DFT results

[RPBE] delta-NbN: average volume per atom = 10.9 Å³ per atom [measured: volume 10.47 Å³/atom (diffraction)]
[PET-OMAD-S (machine-learned potential)] bcc Ta: modulus of rigidity (Hill average) = 25.75 GPa, Hill-averaged Young's modulus = 73.69 GPa, single-crystal elastic constant C11 = 205.3 GPa, single-crystal elastic constant C12 = 163.4 GPa, single-crystal elastic constant C44 = 29.54 GPa [measured: shear modulus 68.6 GPa (bcc), Young's modulus 185.7 GPa (bcc, polycrystal, 298 K), C11 262 GPa (bcc), C12 160.9 GPa (bcc, 298 K), C44 82 GPa (bcc, 300 K, adiabatic)]
[PBE] Pb3Ti2SnO9 (Cm), +1.5% (001) biaxial strain: average volume per atom = 14.9 Å³ per atom
[PBE] HgPbSTe (R3m): formation energy = -0.27 eV/atom
[PBEsol] ilmenite LiNbO3, -1.2% (10-10) biaxial strain (remark: doubtful): harmonic mean of the directional hole effective masses = 1.691 m0
[SCAN] Mn6Pt5Cu (Pmmm): mean density of states in a window of roughly ±0.4 eV centred on E_F = 0.340 states/eV per atom, DOS spin polarization near E_F = -17.61 %, maximum spin magnetic moment on a single atom = 4.111 Bohr magnetons
[PBEsol] ZrO2 (P42/nmc), +1.2% uniaxial strain along [001]: E_strain = 1.239 meV/atom, uniaxial stress σ (positive in tension) = 3.377 GPa
[PBEsol] Ti2WMoSi4 (Pmm2), +1.5% biaxial strain in the (001) plane: maximum first-shell bond length around tungsten = 3.095 Å, out-of-plane strain normal to (001) = -1.531 %
[GW (G₀W₀@PBEsol)] Cu2WS2Se2 (Fmm2), at 6 GPa: calculated band-gap energy = 0.83 eV
[PBE] Rb2ScAgBr6 (Fm-3m), +3% biaxial strain in the (111) plane: harmonic mean of the directional hole effective masses = 0.709 m0, E_strain = 5.553 meV/atom, average in-plane stress (tensile positive) = 0.841 GPa
[HSE03] C (Fd-3m): calculated band-gap energy = 5.07 eV [measured: band gap 5.6 eV (diamond, 0 K)]
[PBE] BaCaRe2H18 (P-3m1), +2.4% [0001] uniaxial strain: average volume per atom = 9.4 Å³ per atom
[PET-MAD-S 1.6+D3(BJ) (machine-learned potential)] Li2CuSb (F-43m), +2% biaxial strain in the (001) plane, other dimensions held: E_strain = 4.325 meV/atom, average in-plane stress (tensile positive) = 2.210 GPa
[HSE06] MnS (Cmc21): calculated band-gap energy = 3.52 eV
[PBE] TiNbV2N4 (P3m1), -3% biaxial strain in the (0001) plane: average volume per atom = 10.6 Å³ per atom
[PBE] KNaH2Se2 (Pm): formation energy = -0.62 eV/atom